Ta2B (I4/mcm): theory against experiment

Density: calculated: DFT-PBE 15.02 g/cm³; DFT-r2SCAN 15.2 g/cm³; DFT-PBEsol 15.41 g/cm³ | measured: 15.21 g/cm³ (tetragonal, theoretical density from lattice); 15.18 g/cm³ (C16, tetragonal, calculated from the unit cell); 15.2 g/cm³ (tetragonal); 15.24 g/cm³ (X-ray density)
Lattice constant a: calculated: DFT-r2SCAN 5.79 Å; DFT-PBEsol 5.755 Å | measured: 5.783 Å (C16 (CuAl2 type))
Band gap: calculated: DFT-HSE06 0.00 eV; vdW-DF-cx 0.00 eV; DFT-PBEsol 0.00 eV; SCAN+rVV10 0.00 eV; optB88-vdW 0.00 eV; revTPSS 0.00 eV; LAK 0.00 eV; WC 0.00 eV; DFT-r2SCAN 0.00 eV; vdW-DF3-opt2 0.00 eV; SCAN 0.00 eV; DFT-PBE 0.00 eV; rSCAN 0.00 eV; DFT (LDA) 0.00 eV | measured: 0 eV (C16 (Al2Cu type), a metal, no gap)
Volume: calculated: DFT-r2SCAN 13.58 Å³/atom; PET-OMat-S (machine-learned potential) 13.79 Å³/atom; SevenNet-l3i5 (machine-learned potential) 13.76 Å³/atom; DFT-HSE06 13.56 Å³/atom; DFT-PBE 13.73 Å³/atom; PET-MAD-S 1.6 (machine-learned potential) 13.59 Å³/atom; MACE-MPA-0 (machine-learned potential) 13.73 Å³/atom; DFT (LDA) 13.17 Å³/atom; r²SCAN-L 13.66 Å³/atom; DFT-PBEsol 13.38 Å³/atom; PET-OMAD-S (machine-learned potential) 13.37 Å³/atom | measured: 13.56 Å³/atom (diffraction)
Debye temperature: calculated: DFT-r2SCAN 492 K | measured: 328 K (calorimetric, traces of γ-TaB, low-temperature specific heat)
Lattice constant c: calculated: DFT-r2SCAN 4.868 Å; DFT-PBEsol 4.85 Å | measured: 4.86 Å (tetragonal); 4.864 Å (tetragonal)